Simulation summary

Bi2STeI2 (P3m1); optPBE-vdW; V/N: 37.4 A^3/atom
TiMo2 (No. 65); DFT-HSE06; E_form: -0.03 eV per atom
zincblende CdS, under +3% shear between [110] and [001]; DFT-r2SCAN; mean NN distance: 2.544 Å; shortest S nearest-neighbour distance: 2.544 Å; longest S bond length in the first coordination shell: 2.552 Å
Na2PdSe2 (No. 36); DFT-r2SCAN; ε(0): 12.5
Pd3Zn (No. 47), in the Rh3Zn lattice; DFT-r2SCAN; Fermi-surface average of vF: 3.971 10⁵ m/s; Drude plasma energy ħω_p averaged over directions: 5.927 eV; product of resistivity and electron mean free path, averaged over directions: 8.888 10⁻¹⁶ Ω m²
CaC2N2Se2 (No. 15); DFT-HSE06; lattice parameter along the a axis: 10.39 Å; unit-cell edge length b: 6.556 Å; unit cell dimension c: 7.962 Å; ρ: 3.061 g/cm³; mean NN distance: 1.542 Å; β (conventional cell): 89.52 degrees
Zr4AuIn (P2/m); DFT-PBEsol; computed band gap Eg: 0.00 eV
Gd2Si2O7 (No. 12), under 10 GPa pressure; rigid-ion Morse (force field); V/N: 12.6 A^3/atom [lab value: Gd2Si2O7 (P-1) at ambient pressure: volume 12.29 Å³/atom (diffraction)]
RbCdYCl6 (No. 149); r²SCAN-L (remark: doubtful); hole eff. mass (directional harmonic avg.): 6.754 m0
LiHfRhSi (No. 216); DFT-r2SCAN; lattice parameter along the a axis: 6.115 Å; ρ: 9.190 g/cm³; mean NN distance: 2.648 Å
HfZr2Au (P4/mmm); DFT-PBEsol; elastic Debye temperature θD: 257.6 K
V3Ta2TiC6 (No. 99); HSE12; V/N: 9.8 A^3/atom